First-principles data

Within r²SCAN+D4, I-copper(I) tetrathiomolybdate is found to have a volume of 21 Å³/atom.

Within HSE, LiMg2InTe4 (I-42m) is found to have a volume of 34 Å³/atom.

As measured, IrAs2 (P21/c) has a volume of 17.34 Å³/atom (diffraction). iridarsenite (iridium diarsenide) was studied in r²SCAN, where its volume equals 18 Å³/atom.

Within r²SCAN, AlCuSm (P-62m, no. 189) is found to have a volume of 20 Å³/atom.

Al4Ga12P15N (R3m, no. 160) was studied in r²SCANh, where its volume equals 20 Å³/atom.

Within r²SCAN, Pd6Ca2Sb (R-3m, no. 166) is found to have a volume of 19 Å³/atom.

Within HSE, In7Ag16B8AsS32 (I-4, no. 82) is found to have a volume of 20 Å³/atom.

Within r²SCAN, TlZnLa (P63/mmc, no. 194) is found to have a volume of 26 Å³/atom.

Within r²SCAN, In5Pt2Hf4 (P2/m, no. 10) is found to have a volume of 21 Å³/atom.

VLiSiO4 (Pnma, no. 62) was studied in r²SCAN+U, where its volume equals 10 Å³/atom.

SrGaAlSe4 (P4/nbm) was studied in r²SCAN, where its volume equals 27 Å³/atom.

Within r²SCAN, HZO (HfZrO4) (P-4m2, no. 115) is found to have a volume of 11 Å³/atom.